Au₃Ba₈Rh₂ (C2/m); r2SCAN; EFG Vzz (Rh): 2.73 ×10²¹ V/m²; asymmetry parameter of the electric field gradient at Rh: 0.89
NiAl(110) on NbC(110) (rock salt structure); r2SCAN+rVV10; Young–Dupré contact angle: 28 °
Ca5Sb2P (Pnma); r2SCAN+rVV10; computed lowest direct bandgap: 0.83 eV; computed band gap with SOC: 0.59 eV
pilsenite (Bi₄Te₃), at 300 K; r2SCAN+rVV10; percentage share of four-phonon interactions in the scattering of heat-conducting phonons: 14
CdI2-type MgI2 (P-3m1); r2SCAN+rVV10 and r2SCAN; effective mass of the hole polaron: 2.0 m0
CLa₆Pt₂ (P2₁/c); r2SCAN; EFG Vzz (Pt): 24.6 ×10²¹ V/m²; asymmetry parameter of the electric field gradient at Pt: 0.29; EFG Vzz (C): -0.32 ×10²¹ V/m²; asymmetry parameter of the electric field gradient at C: 0.97
Hf₄N₄V (I4/m); r2SCAN+SOC; orbital moment per Hf atom (M ∥ c): -0.024 μ_B; orbital moment μL of Hf for spins parallel to the a axis: -0.011 μ_B; orbital moment μL of V for spins parallel to the a axis: 0.015 μ_B
AgOsTh₂ (P2₁/m), 189Os Mössbauer spectrum; r2SCAN; Mössbauer quadrupole coupling of osmium: -17.87 mm/s; EFG Vzz (Os): -25.1 ×10²¹ V/m²; asymmetry parameter of the electric field gradient at Os: 0.28
AgCu₄F₈ (C2/m); HSE06; size of the largest magnetic moment inside any copper atomic sphere: 0.70 μ_B
YCoIrB2 (I-4m2); r2SCAN; EFG Vzz (Ir): 23.9 ×10²¹ V/m²; asymmetry parameter of the electric field gradient at Ir: 0.00; Ir quadrupolar coupling constant CQ (absolute value): 471 MHz; max. NQR freq. (Ir): 235 MHz
BiMnO3 (C2/c); HSEsol; computed VBM–CBM gap: 1.97 eV; vs experiment: band gap 0.9 eV (monoclinic distorted perovskite, powder, soft X-ray emission and absorption)
Cu₂HgSe₄Si (Pmn2₁); r2SCAN; Hg quadrupolar coupling constant CQ (absolute value): 49.0 MHz; max. NQR freq. (Hg): 28.2 MHz; asymmetry parameter of the electric field gradient at Si: 0.24